When AuAg<sub>2</sub>In intermetallic (P3m1) ((11-20) in-plane biaxial strain of -1.2%) is calculated with PET-OMat-S (machine-learned potential), the energy relative to the unstrained cell is 0.680 meV/atom and the mean in-plane stress, positive in tension is -0.314 GPa.
Experimentally, Bi (R-3m) has a volume of 35.07 Å³/atom (78 K, diffraction). We ran PBE on bismuth (Bi) (Fm-3m) and found that its volume is 32 Å³ per atom.
When In (I-43d) (-2% biaxial strain in the (001) plane) is calculated with PBEsol (remark: doubtful), the energy relative to the unstrained cell is 3.345 meV/atom.
In experiments on BN (hexagonal (h-BN), P63/mmc), the smallest direct gap is 6.45 eV (film, doped, 300 K, photocurrent excitation spectroscopy). We ran vdW-DF on h-boron nitride (P6<sub>3</sub>/mmc) ((0001) in-plane biaxial strain of +3%) and found that its calculated smallest direct gap is 3.391 eV.
We ran PBE+D3 on ordered AlSe<sub>0.75</sub>S<sub>0.25</sub> (P3m1) and found that its elastic constant C13 is 10.26 GPa, its elastic constant C33 is 34.55 GPa and its elastic constant C44 is 8.01 GPa.
When B<sub>3</sub>PAsSb (P3m1) is calculated with B3PW91, the calculated band gap is 1.6 eV.
We ran r2SCAN on a sheet of PbI2 (remark: without LO-TO splitting) and found that its top optical phonon is 124 cm⁻¹.
We ran MACE-MPA-0 (machine-learned potential) on HgZnSeTe (R3m) and found that its lowest optical phonon at the zone centre (negative if imaginary) is 27.82 cm⁻¹.
When Na2PtO6 (R-3) is calculated with HSE06@PBE, the calculated band gap is 2.8 eV.
When PbRu3O8 (Cmmm) (-1% biaxial strain in the (001) plane) is calculated with SevenNet-0 (machine-learned potential), the energy relative to the unstrained cell is 1.487 meV/atom and the mean in-plane stress, positive in tension is -2.046 GPa.
We ran PBEsol on Zn<sub>3</sub>In<sub>2</sub>O<sub>6</sub> (zinc indium oxide) (R3m) and found that its mean electron mass is 0.13 electron masses.
When RbAgI2 (P-3m1) is calculated with SevenNet-l3i5 (machine-learned potential) (remark: without LO-TO splitting), the top optical phonon is 85 cm⁻¹.
We ran PBEsol on Zr3Nb3SnSb (R3) and found that its density of states within about 0.2 eV of the Fermi level is 1.367 states/eV per atom.
We ran BLYP on a 2D sheet of WVTe<sub>4</sub> (tungsten vanadium telluride) (at the lattice parameters of WMoTe<sub>4</sub>) and found that its density of states within about 0.2 eV of the Fermi level is 0.545 states/eV per atom, its spin polarisation near the Fermi level is -21.64 % and its largest spin moment on one atom is 0.467 μB.
We ran PBE on CdC<sub>6</sub> (cadmium carbide) (P6/mmm) (pressure: 3 GPa) and found that its change in volume is -24.03 %.
When ordered Mg<sub>0.4</sub>Zn<sub>0.6</sub>O (Imm2) is calculated with PBEsol, the volume is 12 Å³ per atom.
When AlBi3In2 (P3m1, trigonal) (in the unit cell of In2AlSb3) is calculated with MACE-MPA-0 (machine-learned potential), the bulk modulus is 59 GPa.
When Sn<sub>2</sub>HfZrO<sub>6</sub> (tin hafnium zirconium oxide) (P4/mmm) is calculated with PBEsol, the energy of formation is -2.4 eV per atom.
When Sc<sub>2</sub>GaAlO<sub>6</sub> (scandium gallium aluminum oxide) (P-6m2) is calculated with PBEsol, the lattice constant a is 3.254 Å, the lattice constant c is 11.61 Å, the density is 4.408 g/cm³, the mean distance to the nearest neighbour is 1.939 Å, the shortest distance from Al to its first shell of neighbours is 1.857 Å and the longest distance from Al to its first shell of neighbours is 1.879 Å.
Experiment gives Sr2In2O5 (Ima2) a = 15.84, b = 6.049, c = 5.81 Å (diffraction, on the paper's own axes). When brownmillerite Sr<sub>2</sub>In<sub>2</sub>O<sub>5</sub> (Ima2) is calculated with PBE, the lattice constant a is 15.96 Å, the lattice constant b is 6.134 Å, the lattice constant c is 5.910 Å, the density is 5.566 g/cm³, the mean distance to the nearest neighbour is 2.184 Å and the shortest distance from O to its first shell of neighbours is 2.046 Å.
We ran PET-OMat-S (machine-learned potential) on AuPdSn<sub>2</sub> intermetallic (P-3m1) and found that its volume is 22 Å³ per atom.
We ran r2SCAN on ordered VS<sub>1.5</sub>Se<sub>0.5</sub> (P-6m2) (P-6m2-type order, 20% pairs of dissimilar atoms) and found that its density of states within about 0.4 eV of the Fermi level is 0.237 states/eV per atom, its spin polarisation near the Fermi level is -24.31 % and its largest spin moment on one atom is 0.935 μB.
We ran PBEsol on ordered Ge<sub>0.2</sub>Si<sub>0.8</sub>C (I-4) (ε_[110] = -2%, uniaxial) and found that its mean electron mass is 0.30 electron masses.
In experiments on ScH2 (Fm-3m), the formation enthalpy is -201 kJ/mol. When fluorite-type ScH2 (Fm-3m) is calculated with PBE (remark: doubtful: it includes the strain energy of another functional's geometry), the energy of formation is -0.7 eV per atom.